Simulation summary

* HfWN2 in P-6, #174, +0.8% biaxial strain parallel to (0001): SevenNet-l3i5 (machine-learned potential) atomic volume 11.9 Å^3/atom
* Co4B3 in C2/c, -1.5% uniaxial strain along [010]: GGA-PBEsol electronic density of states near the Fermi level (within about 0.4 eV) 0.922 states/eV per atom, spin polarisation in the vicinity of the Fermi level -20.19 %, highest spin magnetic moment among all atomic sites 0.287 μ_B, E(ε) − E(0) 1.701 meV/atom, σ (uniaxial, tension positive) -4.418 GPa
* Au3CdSn in P3m1: GGA-PBEsol E_form -0.15 eV/atom
* InGaAl2O6 in Cm, #8, under uniaxial strain of +1.5% in the [001] direction, other dimensions fixed: HSE06@PBE computed Eg (direct) 4.394 eV
* Ga2PSb in P3m1: GGA-PBEsol C33 140.1 GPa, C44 29.40 GPa, Voigt-Reuss-Hill Poisson ratio ν_VRH 0.257, empirically estimated Vickers hardness 5.395 GPa, longitudinal sound speed in the polycrystalline material 4.715 km s⁻¹, transverse wave speed cT in a polycrystalline solid 2.697 km s⁻¹
* Ag2In in P63/mmc, #194: DFT-LDA (remark: doubtful: it includes the strain energy of another functional's geometry) E_form 0.00 eV/atom
* InN in F-43m, +1% uniaxial strain along [111]: GGA-PBE computed band gap Eg 0.00 eV [lab value: unstrained InN (zincblende, F-43m): band gap = 0.61 eV (direct)]
* TaSnS2 in P63/mmc: GGA-PBE lowest optical-branch frequency at the BZ center (negative for an imaginary mode) 17.73 1/cm
* GeSnO4 in Cmmm, #65, uniaxial strain ε = +3% along [010]: HSE06@PBE computed Eg (direct) 2.601 eV
* HfCoNiSi2 in I-4m2, #119: PET-OMat-S (machine-learned potential) E_form -0.74 eV/atom
* Ga3AlPAs3 in Pm, #6: GGA-PBEsol lattice parameter a 5.608 angstrom, cell parameter along the b axis 3.967 angstrom, cell parameter along the c axis 7.937 angstrom, density 4.626 g cm⁻³, average distance from each atom to its closest neighbor 2.408 angstrom, ∠(a, c) of the conventional cell 90.03 °
* Co3Pt3Al2 in Fmmm, spins alternating (001) planes: GGA-PBEsol density 13.18 g cm⁻³, average distance from each atom to its closest neighbor 2.589 angstrom
* Si3GeO8 in R-3, #148, +1.5% biaxial strain parallel to (0001): GGA-PBEsol electron effective mass m* 0.37 m_0
* ZnCd3Se4 in P-43m, #215: mBJ computed band gap Eg 2.00 eV
* Pb2ZrHfO6 in P4mm, #99: GGA-PBE hole effective mass (harmonic mean over directions) 0.610 m_0
* Zn3Se2 in P4mm: GGA-PBEsol hole effective mass (harmonic mean over directions) 0.516 m_0
* Ge2SSe in P21/m, #11, biaxially strained by +3.6% in the (001) plane, cell otherwise fixed: PW91 (remark: doubtful) hole effective mass (harmonic mean over directions) 0.683 m_0
* Sc2InAlN4 in R-3m, #166, -1.2% biaxial strain parallel to (0001): GGA-PBEsol lattice parameter a 3.107 angstrom, cell parameter along the c axis 30.54 angstrom, density 5.614 g cm⁻³, average distance from each atom to its closest neighbor 2.175 angstrom, minimum first-shell distance around N 2.117 angstrom, maximum first-shell N–neighbour separation r_max 2.274 angstrom
* Ta3VO10 in Pm, #6: r²SCAN lattice parameter a 3.893 angstrom, cell parameter along the b axis 3.790 angstrom, cell parameter along the c axis 12.73 angstrom, density 6.665 g cm⁻³, average distance from each atom to its closest neighbor 1.849 angstrom, ∠(a, c) of the conventional cell 90.11 °
* K2SnBr6 in P21/c, #14, -1% biaxial strain parallel to (001): SevenNet-l3i5 (machine-learned potential) (remark: doubtful: it relaxed to a cell whose proportions differ from the given one's by over 8%) atomic volume 36.5 Å^3/atom
* FeF2 in P42/mnm, #136: GGA-PBEsol (remark: not the ground state) atomic volume 11.7 Å^3/atom [lab value: volume = 12.17 Å³/atom (diffraction)]
* Hf2TaNbC4 in C2/m, #12, -0.5% biaxial strain parallel to (001): PET-OMat-S (machine-learned potential) atomic volume 11.8 Å^3/atom
* YCoF6 in P42/mcm, #132: r²SCAN highest spin magnetic moment among all atomic sites 3.250 μ_B
* wurtzite BP in P63mc, #186, at 2.5 GPa: GFN1-xTB (tight binding) lowest optical-branch frequency at the BZ center (negative for an imaginary mode) 190.3 1/cm
* SrV2C2 in P4mm, spins ferromagnetic: r²SCAN electronic density of states near the Fermi level (within about 0.4 eV) 0.518 states/eV per atom, spin polarisation in the vicinity of the Fermi level 12.33 %, highest spin magnetic moment among all atomic sites 0.599 μ_B
* WHfTe4, 2D slab, keeping the WMoTe4 lattice: GGA-PBE vacuum work function 4.77 eV
* Mo2SeTe3 in P-6m2, #187: PBE0@PBE computed Eg (direct) 1.620 eV
* α-PbO: DFT-LDA computed band gap Eg 1.20 eV [lab value: band gap = 1.9 eV (tetragonal alpha-PbO, optical measurement)]
* Th2BiN2 in I4/mmm, #139, at 4 GPa: GGA-PBEsol electronic density of states near the Fermi level (within about 0.2 eV) 0.188 states/eV per atom
* In3Al2GaSe6, 2D slab, keeping the In3Al2GaS6 lattice: GGA-PBEsol (remark: doubtful) electron effective mass m* 0.47 m_0
* LuTaO4 in P1, #1: MACE-MPA-0 (machine-learned potential) bulk modulus B0 149 GPa
* TiPt4Te6Se4 in P3m1, #156: GGA-PBEsol electronic density of states near the Fermi level (within about 0.4 eV) 0.381 states/eV per atom